SCAN predicts that MgZnTe2 (P-4m2) (+1.6% biaxial strain in the (110) plane) has a computed minimum vertical band gap of 1.757 eV.
HSE06@PBE predicts that the magnesium zinc tin oxide MgZnSn2O6 (Pm) (+1.5% uniaxial strain along [010], other dimensions held) has a computed minimum vertical band gap of 2.057 eV.
HSE predicts that a 2D form of molybdenum selenide MoSe2 (on the lattice of MoS2) has a computed minimum vertical band gap of 2.625 eV.
HSE06@PBE gives the mercury aluminum indium selenide Hg2Al3InSe8 (C2) a computed minimum vertical band gap of 2.141 eV.
r²SCAN+rVV10 gives HfPdS4 (P2/m) a computed minimum vertical band gap of 0.729 eV.
r²SCAN predicts that SnGeS2 (Pmc21) has a computed minimum vertical band gap of 1.548 eV.
Measurements on GaAlO3 (alloy, R-3c) find a band gap of 6.45 eV (film, XPS energy-loss onset). HSE06@PBE predicts that the gallium aluminum oxide GaAlO3 (Cm) (+1.5% biaxial strain in the (001) plane) has a computed minimum vertical band gap of 4.881 eV.
Measurements on WO3 (P21/c) find a smallest direct gap of 3.5 eV (direct optical gap, photoelectrochemical). DFT-LDA gives ReO3-type WO3 a computed minimum vertical band gap of 1.550 eV.
GLLB-SC predicts that the magnesium zinc sulfide Mg5ZnS6 (C2/m) (+2% uniaxial strain along [100]) has a computed minimum vertical band gap of 3.741 eV.
GGA-PBE predicts that a 2D form of hafnium sulfide HfS3 has a computed minimum vertical band gap of 1.139 eV.
PBE0@PBE gives GeZrO4 (Cmmm) (+1% uniaxial strain along [010]) a computed minimum vertical band gap of 3.977 eV.
DFT-LDA predicts that NaMgF3 (Pm-3m) has a computed minimum vertical band gap of 6.512 eV.